Computed values

Crystal & Space group & Case & Theory & Remark & net magnetization [μB per atom] & experiment \\
\hline
Ti$_{3}$Fe$_{6}$In$_{2}$Ga & Immm, No. 71 & - & PBEsol & - & 0.22 & - \\
LaPdMnGe$_{2}$ & I$\bar{4}$m2, No. 119 & -1% equibiaxial strain in (110) & r2SCAN & - & 0.83 & - \\
tetragonal MoO$_{2}$ & - & - & TM & - & 0.67 & - \\
FePdNi$_{2}$B$_{2}$ & Fmm2, No. 42 & - & HSE06 & not the ground state & 0.55 & - \\
MnCoNiCd & F$\bar{4}$3m, No. 216 & - & SCAN & - & 1.40 & - \\
MnCo5Ni2 & I4/mmm & on the lattice of MnCo5Pt2 & PBEsol+SOC & - & 1.64 & - \\
RhPd & P$\bar{6}$m2, No. 187 & in the PtPd lattice & PBEsol & - & 0.32 & - \\
Cu3Au-type VPt$_{3}$ & - & [001] axis strained uniaxially by +3% & r2SCAN & - & 0.34 & unstrained VPt3 (Pm-3m): saturation moment per atom 0.025 μB (4.2 K, high-field magnetization to 150 kOe) \\
Fe$_{2}$Ga$_{3}$ & P$\bar{3}$m1, No. 164 & - & MS-PBEl & - & 0.84 & - \\
MnS$_{2}$ & R$\bar{3}$m, No. 166 & +3.6% equibiaxial strain in (0001) & rVV10 & - & 0.99 & - \\
AcCuF$_{6}$ & C2/m, No. 12 & at 2.5 gigapascals & SCAN+rVV10 & - & 0.00 & - \\
TaVCo$_{2}$Sb$_{2}$ & P$\bar{4}$m2, No. 115 & - & optB86b-vdW & - & 0.33 & - \\
TiCo$_{2}$Al$_{2}$ & I4/mmm, No. 139 & - & PBEsol+SOC & - & 0.51 & - \\
Mn$_{2}$CoZn & P4mm, No. 99 & -0.75% equibiaxial strain in (100) & mBEEF & - & 2.25 & - \\
WMoIrCo & Pmmm, No. 47 & in the WMoIrPt lattice & PBEsol+SOC & - & 0.00 & - \\
NbCo$_{2}$ & Immm, No. 71 & - & PBEsol & - & 0.51 & - \\
Fe$_{2}$PtPd & Cmmm, No. 65 & - & MS0 & - & 1.73 & - \\
MnCoTe & F$\bar{4}$3m, No. 216 & - & HSE06 & - & 1.33 & - \\
Cu$_{2}$NiCo & P4/mmm, No. 123 & - & r2SCAN & - & 0.67 & - \\
WNi & P4/mmm, No. 123 & in the WIr lattice & OFR2 & - & 0.00 & - \\
Ba$_{3}$Ti$_{2}$Te$_{6}$ & I4/mmm, No. 139 & - & LDA & - & 0.10 & - \\
Co2FeSi & Fm-3m & +1.5% biaxial strain in the (001) plane & rSCAN & - & 1.50 & unstrained Co2FeSi (Fm-3m): saturation moment per atom 1.45 μB (polycrystal, 4.2 K, SQUID magnetometry) \\
Fe$_{5}$Ni & P4/mmm, No. 123 & under uniaxial strain of +3% in the [001] direction, other dimensions fixed & HSE06 & not the ground state & 2.66 & - \\
Sc$_{3}$CoAu$_{2}$ & P4/mmm, No. 123 & - & PBEsol & - & 0.08 & - \\
Cr$_{2}$Ni$_{5}$Pt & I4/mmm, No. 139 & - & r2SCAN & doubtful & 0.55 & - \\
MnNi$_{5}$ & Cmmm, No. 65 & +3.38% shear, axes [100] and [010] & HSE06 & - & 1.33 & - \\
MoMnIrNi & Pmmm & - & r²SCAN-L & doubtful & 0.43 & - \\
CrIr$_{3}$ & Pm$\bar{3}$m, No. 221 & - & r2SCAN & - & 0.34 & - \\
FeF$_{4}$ & Cmmm, No. 65 & [100] axis strained uniaxially by +0.75% & LC-ωPBE & not the ground state & 0.00 & - \\
CuNiO$_{2}$ & C2/m, No. 12 & - & HSE06 & doubtful: it relaxed to a cell whose proportions differ from the given one's by over 8% & 0.25 & - \\
1T-VTe$_{2}$ & - & -4.5% equibiaxial strain in (0001) & r²SCAN+D3(BJ) & - & 0.47 & - \\
Ca$_{4}$Pt$_{2}$FeNiN$_{2}$ & I4/mmm, No. 139 & -1.6% equibiaxial strain in (001) & r2SCAN & - & 0.24 & - \\